First-principles data

We ran HSEsol on Co2NiAl [P4/mmm] and found that its average volume per atom is 11.3 Å³ per atom. We ran PET-OMat-S (machine-learned potential) on Ni2Cu4Al [R3m, #160] ((0001) in-plane biaxial strain of -1.6%) and found that its average volume per atom is 11.6 Å³ per atom. When CO [Pnma, #62] (pressure: 0.5 GPa) is calculated with HSE06+D3, the average volume per atom is 19.7 Å³ per atom. When In5P2Bi2Sb [C2, #5] ((001) in-plane biaxial strain of -1.5%) is calculated with DFT (PBEsol), the average volume per atom is 30.9 Å³ per atom. We ran DFT (PBEsol) on Fe2PtNi3 [P4/mmm] (-0.8% biaxial strain in the (001) plane) and found that its average volume per atom is 11.5 Å³ per atom. When V2Pt3 [Immm] (+3% biaxial strain in the (100) plane) is calculated with MEAM (force field), the average volume per atom is 14.7 Å³ per atom. We ran DFT (PBEsol) on Ti2TaSn [P4_2/mmc, #131] ((001) in-plane biaxial strain of -1%) and found that its average volume per atom is 17.4 Å³ per atom. We ran DFT (PBEsol) on K3BP2 [C2/c, #15] and found that its average volume per atom is 28.1 Å³ per atom. Experimentally, it has a volume of 29.20 Å³/atom (diffraction). We ran DFT (PBEsol) on IrPtNi3Al5 [P4mm, #99] ((001) in-plane biaxial strain of +1.2%) and found that its average volume per atom is 12.7 Å³ per atom. We ran CHGNet 0.3.0 (machine-learned potential) on rock-salt MgTe (+1% uniaxial strain parallel to [001]) and found that its average volume per atom is 26.9 Å³ per atom. Experiment gives unstrained MgTe (P63mc) a volume of 32.42 Å³/atom (diffraction). When Pt2In3 [P-3m1, #164] is calculated with r2SCAN+SOC, the average volume per atom is 20.1 Å³ per atom. When Ti8Ru3Pd [P4/mmm, #123] is calculated with DFT (PBEsol), the average volume per atom is 14.9 Å³ per atom. When Pd6Cu2B [Fm-3m, #225] ((001) in-plane biaxial strain of +3%) is calculated with r2SCAN meta-GGA, the average volume per atom is 14.0 Å³ per atom. When MoSn2Se3Te3 [P3m1, #156] is calculated with SCAN+rVV10, the average volume per atom is 26.9 Å³ per atom. We ran AM05 on NiSi2P3 [Cm, #8] (Imm2 atomic arrangement) and found that its average volume per atom is 17.1 Å³ per atom. We ran HSE06 hybrid DFT on alpha-cristobalite GeO2 [P4_12_12, #92] (+1% uniaxial strain parallel to [100]) and found that its average volume per atom is 15.7 Å³ per atom. As measured, unstrained GeO2 (P42/mnm) has a volume of 9.22 Å³/atom (diffraction).